DFT results

[HISS] Cd₂HgTe₃ (Pmn2₁), (100) surface plane, slab thickness = 6.9 Å: theoretical band gap = 2.18 eV
[B1WC] Ag₂CdSnSe₄ (Fmm2): theoretical band gap = 0.60 eV
[HSE06] SrMg₂P₂O₈ (P3̄): theoretical band gap = 6.68 eV
[HSE06] LiZrRhSn (F4̄3m), (110) surface plane, slab thickness = 4.5 Å: theoretical band gap = 0.60 eV
[PBEsol+DMFT] CoPdNi5 (R3m): theoretical band gap = 0.00 eV
[HISS] CuPtBiS₃ (P2₁2₁2₁), (001) surface plane, slab thickness = 6.2 Å: theoretical band gap = 1.69 eV
[PBEsol] Cd₂Zn₃Se₅ (R3m), (112̄0) surface plane, slab thickness = 6.1 Å: theoretical band gap = 1.71 eV
[rev-vdW-DF2] BaSnBi₂, slab cut parallel to the (001) plane, ~9 Å thick, indexed on the ordered crystal's axes, outermost Bi replaced by Sb: theoretical band gap = 0.00 eV
[vdW-DF2] Hf3ZrC2Sn2 (P3m1): theoretical band gap = 0.00 eV
[HSE06] PuOF (P4/nmm), (100) surface, 5.9 Å film (remark: doubtful): theoretical band gap = 1.82 eV
[vdW-DF2] HfTeSe₄ (P2/m): theoretical band gap = 0.78 eV
[HSEsol] Rb₃O₄F (I4/mmm), (100) surface plane, slab thickness = 6.1 Å: theoretical band gap = 0.00 eV
[HSE12s+SOC] Li2MgIn (Fm-3m), (110) surface, 11.7 Å film: theoretical band gap = 0.00 eV
[M08-SO] Ba2HfZrS6 (P4mm): theoretical band gap = 3.52 eV
[AM05] Au₂CuAg₅ (I4/mmm): theoretical band gap = 0.00 eV
[HSE06+D3] Pt₄S₃Se₅ (Cm), two-dimensional structure, 2-layer slab: theoretical band gap = 1.21 eV
[HSE06] MgCu₂ (P6₃/mmc), (101̄0) surface plane, slab thickness = 12.8 Å: theoretical band gap = 0.00 eV; vs experiment: bulk MgCu2 (Fd-3m): band gap 0 eV (a metal, no gap)
[HSE06] Tl2SeCl2Br4 (I4/m), (101) surface, 17.4 Å film: theoretical band gap = 2.60 eV
[sX-LDA] K₃AgAu₂As₂ (C2/m): theoretical band gap = 1.46 eV
[BEEF-vdW] ScGaAl (Pnma), (100) surface plane, slab thickness = 9.9 Å: theoretical band gap = 0.00 eV
[BEEF-vdW] Pt₅Pd₃ (P4/mmm): theoretical band gap = 0.00 eV
[HSE06+D3] GaAlSe₃ (Cmc2₁): theoretical band gap = 2.73 eV
[HSE06] RhNiCuGa (F4̄3m), (110) surface plane, slab thickness = 10.2 Å: theoretical band gap = 0.00 eV
[PBEsol+D3(BJ)] Rb₂SrSnTe₄ (I4̄2m), (001) surface plane, slab thickness = 19.9 Å: theoretical band gap = 1.02 eV
[HSE06] Ca₂Ni₃O₈ (C2/m): theoretical band gap = 2.53 eV
[HSE06] Mg₂Cd₂Zn₄Te₃Se₅ (Pm): theoretical band gap = 1.43 eV
[PBEsol] Pt₂Pd₇ (P3̄1m), (112̄0) surface plane, slab thickness = 9.5 Å: theoretical band gap = 0.00 eV
[PBEsol+DMFT] Hf₂Ni₂Ga (P4/mbm), (100) surface plane, slab thickness = 10.3 Å: theoretical band gap = 0.00 eV
[HSE06] BaSr3Sb4O14 (Amm2): theoretical band gap = 0.28 eV
[HSE06] TaNbCo (Fmmm), (110) surface, 8.5 Å film: theoretical band gap = 0.00 eV
[HSE06] Hf₄Mn₂FeCo₅ (C2/m): theoretical band gap = 0.00 eV
[HSE06] Co₃Ag₂PdSb₆ (R3̄): theoretical band gap = 0.00 eV